Computed values

Within PBE+D3(BJ), a freestanding sheet of SnGeBi₄Se₄Te₄ (remark: doubtful) is found to have an ionization potential of 4.86 eV. YSc₄N₅(110) surface [I4/m] (10.2 Å film) was studied in DFT-PBE, where its ionization potential equals 3.86 eV. Within DFT-HSE06, a neutral W-on-Te antisite defect (W_{Te}) in a sheet of WTe₂ (36-atom cell) (remark: doubtful: the step to a band edge, which was taken from another method's bands, may not hold here) is found to have an ionization potential of 4.24 eV. Within HSE06@PBE, a freestanding sheet of alpha-GeS (3 layers) is found to have an ionization potential of 5.29 eV. In experiments on GeS (orthorhombic (GeS-type, Pnma)), the ionisation energy is 5.7 eV (photoemission). Within DFT-r2SCAN, a (001)-oriented surface of moganite (SiO₂) (13.7 Å film) is found to have an ionization potential of 7.03 eV. Measurements on SiO2 (amorphous) find an ionisation energy of 9.4 eV. Within DFT-PBE, a freestanding sheet of AlB₃N₄ is found to have an ionization potential of 5.58 eV. Within DFT (LDA), a freestanding sheet of Bi₄S₃Te₃ is found to have an ionization potential of 5.97 eV. Within DFT (LDA), B2 RbBr(110) surface (8.6 Å film) is found to have an ionization potential of 5.39 eV.